Simulation summary

revTPSS predicts that an ultrathin sheet of Hf1 Mo1 S4 (+2.25% biaxial strain in its plane) has a computed band gap of 0.0 eV.

GW (G0W0@PBE) predicts that trigonal Mg1 O2 Zn1 (P3m1, No. 156) has a computed band gap of 3.4 eV. In the lab, Mg0.5Zn0.5O (alloy) shows a band gap of 4.5 eV (film).

PBE+D3(BJ) predicts that trigonal Hf2 S4 Se2 Zr1 (P3m1, No. 156) (+0.5% biaxial strain in the (0001) plane) has a computed band gap of 0.5 eV.

PBE gives rhombohedral Li1 Na1 Nb2 O6 (R3, No. 146) a computed band gap of 3.2 eV.

LDA gives tetragonal Ca1 In1 P2 Rb1 (P-4m2, No. 115) (-1.2% biaxial strain in the (001) plane) a computed band gap of 0.7 eV.

PBEsol gives cubic Al4 Fe1 Hg1 Se8 (F-43m, No. 216) (+2.25% biaxial strain in the (001) plane) a computed band gap of 0.0 eV.

PBEsol gives tetragonal Hf1 O2 (P4_2/nmc, No. 137) a computed band gap of 4.6 eV. Experimentally, Hf1 O2 (phase not stated) has a band gap of 6.0 eV (gate oxide).

HSE06 gives 3R-MoS2 (R3m, No. 160) (+1.6% uniaxial strain along [11-20]) a computed band gap of 1.3 eV.

rev-vdW-DF2 gives WMoTe4 (P-6m2) (+3% biaxial strain in the (0001) plane) a computed band gap of 0.5 eV.

LAK predicts that tetragonal Co2 Mo1 Si2 V1 (P-4m2, No. 115) (at 6 GPa) has a computed band gap of 0.0 eV.

PBEsol predicts that trigonal Al1 In1 Sb2 (P3m1, No. 156) (on the lattice of GaAlSb2) has a computed band gap of 0.7 eV.

PBEsol predicts that tetragonal Ag1 Al2 Co1 (P4/mmm, No. 123) (+2% uniaxial strain along [001]) has a computed band gap of 0.0 eV.

PBE gives B1 AgCl (on the lattice of NaCl) a computed band gap of 0.9 eV. When unstrained AgCl (Fm-3m) is measured, the band gap is 3.2 eV (298 K).

LDA (VWN) predicts that orthorhombic Cd3 S2 Se2 Zn1 (Cmm2, No. 35) has a computed band gap of 0.7 eV.

PW91 gives orthorhombic Cu2 S4 Sn1 Tl2 (Ibam, No. 72) (+2.4% biaxial strain in the (100) plane) (remark: doubtful: so small a gap may close between the k-points) a computed band gap of 0.1 eV. In experiments on unstrained Cu2 S4 Sn1 Tl2 (Ibam), the band gap is 1.4 eV (powder).

GW (G0W0@PBEsol) gives marshite (CuI) (-2.25% biaxial strain in the (111) plane) a computed band gap of 2.2 eV. Experimentally, unstrained CuI (γ, F-43m) has a band gap of 3.1 eV (direct).